First-principles data

Q: What does HSE give for BaMn2Sn2 (I4/mmm, no. 139) (under +2.25% shear between [100] and [001])?
A: The mean density of states in a window of roughly ±0.2 eV centred on E_F is 0.121 states/eV per atom, the largest atomic spin magnetic moment is 4.535 Bohr magnetons, the energy relative to the unstrained structure is 1.537 meV atom⁻¹ and the shear stress τ is 0.802 GPa.

Task: estimate the HSE12 result for CaFe2Si2 (I4/mmm).
Answer: mean density of states in a window of roughly ±0.2 eV centred on E_F 0.305 states/eV per atom, electron spin polarization in an energy window around E_F -22.62 % and largest atomic spin magnetic moment 3.199 Bohr magnetons

Q: What does AM05 give for Fe2Co (I4/mmm, no. 139) (12 GPa)?
A: The net magnetic moment μ is 2.3 μ_B/atom.

Task: estimate the GGA-PBEsol result for HfZrTiS6 (P3m1).
Answer: calculated E_gap 0.4 eV

Q: What does HSE give for Pb3Zn2Te5 (I-4m2, no. 119) (remark: without LO-TO splitting)?
A: The highest phonon wavenumber at q = 0 (without LO–TO splitting) is 169 1/cm.

Task: estimate the MN15-L result for antiperovskite La3InO (Pm-3m, no. 221) (under uniaxial strain of +0.75% in the [110] direction).
Answer: calculated E_gap 0.0 eV
Measurements on unstrained La3InO (perovskite, Pm-3m) find a band gap of 0 eV (a metal, no gap).

Task: estimate the r2SCAN+rVV10+SOC result for Ta4NiIr7 (C2/m).
Answer: mean density of states in a window of roughly ±0.4 eV centred on E_F 0.528 states/eV per atom

Task: estimate the HSE result for InBr (Cmcm, no. 63).
Answer: calculated minimum direct band gap 2.038 eV
In experiments on it, the smallest direct gap is 2.33 eV (2 K, polarised reflection).

Q: What does GGA-PBEsol give for Ta2VC3 (P4/nmm)?
A: The heat of formation is -0.6 eV atom⁻¹.

Q: What does SevenNet-0+D3(BJ) (machine-learned potential) give for Zn3SeS2 (Cc, no. 9)?
A: The heat of formation is -0.8 eV atom⁻¹.

Task: estimate the GGA-PBEsol result for LiAg3TiSe4 (P-43m).
Answer: cell volume per atom 24 Å³ per atom

Task: estimate the HSE result for Al5N2As3 (R3m, no. 160).
Answer: mean density of states in a window of roughly ±0.2 eV centred on E_F 0.033 states/eV per atom

Q: What does BEEF-vdW give for SiGe (P-3m1, no. 164) (+1.5% (0001) biaxial strain)?
A: The energy relative to the unstrained structure is 5.300 meV atom⁻¹ and the mean in-plane normal stress in the tension-positive convention is 2.586 GPa.

Q: What does GGA-PBEsol give for CsRbSbF5 (Amm2, no. 38) (+1.6% (100) biaxial strain) (remark: without LO-TO splitting)?
A: The highest phonon wavenumber at q = 0 (without LO–TO splitting) is 520 1/cm.

Task: estimate the DFT-LDA result for AgAuIn4 (P4/mmm, no. 123) (remark: doubtful: it includes the strain energy of another functional's geometry).
Answer: heat of formation -0.2 eV atom⁻¹

Task: estimate the GAM result for ZnPbSn2P3Sb (P1, no. 1) (-1% (100) biaxial strain) (remark: without LO-TO splitting).
Answer: highest phonon wavenumber at q = 0 (without LO–TO splitting) 322 1/cm

Task: estimate the SevenNet-l3i5 (machine-learned potential) result for TlTaF6 (Fm-3m, no. 225).
Answer: c11 30.58 GPa, c12 7.13 GPa and c44 0.06 GPa

Q: What does WC give for CsRbHCl (R3m, no. 160) (+1.6% (0001) biaxial strain)?
A: The cell volume per atom is 34 Å³ per atom.

Task: estimate the HSE result for Hg4Al (Immm) (remark: doubtful: it includes the strain energy of another functional's geometry).
Answer: heat of formation 0.1 eV atom⁻¹

Q: What does r²SCAN give for Y4In3GaSe2 (Pm, no. 6)?
A: The mean Ga–neighbor distance (3 nearest neighbors) is 2.614 Å and the mean In–neighbor distance (3 nearest neighbors) is 2.687 Å.

Task: estimate the DD-RSH-CAM result for RbAuICl (R3m, no. 160).
Answer: calculated minimum direct band gap 6.707 eV

Q: What does PET-OMat-S (machine-learned potential) give for Nb3CrC4 (Pm-3m, no. 221) (-2% (001) biaxial strain)?
A: The cell volume per atom is 11 Å³ per atom.

Task: estimate the HISS result for SrCaZnTe3 (Cmcm, no. 63).
Answer: direction-averaged hole mass m_h (harmonic mean) 0.445 m_0 and Γ-point frequency of the computational cell's topmost phonon branch 204.0 1/cm

Q: What does RS-DDH give for 2H-SnS2 (under +1.5% shear between [1-100] and [0001])?
A: The calculated E_gap is 2.3 eV.
Measurements on unstrained SnS2 (P-3m1) find a band gap of 2.14 eV (300 K, optical absorption).